1. AuCu2Al (space group P4/mmm): TM density of states within about 0.2 eV of the Fermi level 0.305 states/eV per atom, mean Fermi velocity 10.69 10⁵ m/s
2. triclinic C6H8I4Hg2N2 (space group No. 2), at 2 GPa: r2SCAN+D3(BJ) longest distance from C to its first shell of neighbours 1.479 Å, change in volume -12.12 %
3. cubic AuCu (space group No. 221): LDA (VWN) density of states within about 0.2 eV of the Fermi level 0.306 states/eV per atom, mean Fermi velocity 10.77 10⁵ m/s
4. monoclinic AgCo2In4Ti4 (space group No. 10), +2.4% biaxial strain in the (001) plane: r2SCAN meta-GGA lattice constant a 7.411 Å, lattice constant b 3.155 Å, lattice constant c 8.526 Å, density 7.313 g/cm³, mean distance to the nearest neighbour 2.579 Å, shortest distance from Ti to its first shell of neighbours 2.392 Å
5. trigonal As2Cd2Sr (space group No. 164), -0.8% uniaxial strain along [0001]: HSE06@PBE computed smallest direct gap 0.811 eV
6. tetragonal Cu2RuV (space group No. 123): PET-OMat-S (machine-learned potential) volume 12.7 Å³ per atom
7. monoclinic IOSc (space group No. 12), -3% biaxial strain in the (100) plane, other dimensions held: HSE06+D3 computed band gap 3.00 eV
8. rhombohedral BiTiZr6 (space group No. 148): GGA-PBEsol volume 21.7 Å³ per atom
9. triclinic CH7Al3O (space group No. 2), on the lattice of CH7Ga3O: rVV10 electron effective mass 1.49 electron masses
10. TaNb3B4 (space group Pm-3m), -1.6% uniaxial strain along [110]: r2SCAN meta-GGA volume 12.1 Å³ per atom
11. rhombohedral Au3NO3Se (space group No. 161): M06-2X computed band gap 4.34 eV
12. trigonal CrS6Ta2 (space group No. 162): rev-vdW-DF2 volume 18.8 Å³ per atom
13. orthorhombic AsBMnO (space group No. 26), at 12 GPa: PBEsol+U magnetic moment 0.00 μB per atom
14. monoclinic Al3As2In2Sb3 (space group No. 8): r2SCAN+D3(BJ) computed band gap 1.01 eV
15. rhombohedral BaNbSb2 (space group No. 166): GGA-PBEsol (remark: without LO-TO splitting) highest zone-center phonon 206 cm⁻¹
16. tetragonal Co2CuPd5 (space group No. 139): GGA-PBEsol computed band gap 0.00 eV
17. hexagonal Mg2MoN4W (space group No. 187): SCAN+rVV10 computed band gap 0.73 eV
18. tetragonal Mo5Nb2 (space group No. 139): SevenNet-l3i5 (machine-learned potential) elastic constant C44 28.54 GPa, Poisson's ratio (Hill average) 0.421, longitudinal speed of sound in a polycrystal 5.305 km/s, transverse speed of sound in a polycrystal 1.958 km/s, elastic Debye temperature 259.8 K
19. HgCdSTe (space group R3m), -1% biaxial strain in the (0001) plane: SG4 lowest optical phonon at the zone centre (negative if imaginary) 22.84 cm⁻¹
20. tetragonal Pt3VZn2 (space group No. 123), -1.6% biaxial strain in the (001) plane: SevenNet-l3i5 (machine-learned potential) volume 14.4 Å³ per atom
21. Ti5Fe3 (space group Cmmm): GGA-PBEsol (remark: doubtful) density of states within about 0.2 eV of the Fermi level 1.176 states/eV per atom
22. tetragonal CoMn (space group No. 123), on the lattice of IrMn: HSE06 hybrid DFT computed band gap 0.00 eV
23. rhombohedral BiHfO6Sr2 (space group No. 146): SevenNet-l3i5 (machine-learned potential) shear modulus (Hill average) 57.80 GPa, Young's modulus (Hill average) 149.8 GPa, elastic constant C11 233.0 GPa, elastic constant C12 105.7 GPa, elastic constant C13 85.64 GPa, elastic constant C33 135.6 GPa
24. tetragonal In2La2OY2 (space group No. 139): HSE06 hybrid DFT bulk modulus 62 GPa
25. trigonal Cu2Mg3P4Zn2 (space group No. 164): MVS (remark: doubtful: the gap is so narrow that the bands may be crossed or inverted) computed smallest direct gap 1.375 eV
26. orthorhombic Sn3Y (space group No. 63), at 2 GPa: GGA-PBEsol volume 25.0 Å³ per atom
27. orthorhombic BaCoFeP2 (space group No. 22): r2SCAN+rVV10 (remark: doubtful: it includes the strain energy of another functional's geometry) energy relative to the I-4m2 order 0.959 meV/atom
28. hexagonal CNaO5Pu (space group No. 194): GGA-PBEsol bulk modulus 44 GPa
29. Mg2ScN (space group R-3m): PET-OMat-S (machine-learned potential) (remark: without LO-TO splitting) highest zone-center phonon 458 cm⁻¹
30. hexagonal BaSiZn (space group No. 194): r2SCAN meta-GGA lattice constant a 4.351 Å, lattice constant c 9.838 Å, density 4.753 g/cm³, mean distance to the nearest neighbour 2.846 Å, shortest distance from Si to its first shell of neighbours 2.512 Å, longest distance from Si to its first shell of neighbours 2.512 Å; vs experiment: a = 4.387, c = 9.683 Å (diffraction)
31. monoclinic CrTe2 (space group No. 12): rev-vdW-DF2 mean distance from the Cr site to its 6 nearest neighbours 2.684 Å
32. orthorhombic Al2LaPt (space group No. 63): SevenNet-0 (machine-learned potential) volume 21.7 Å³ per atom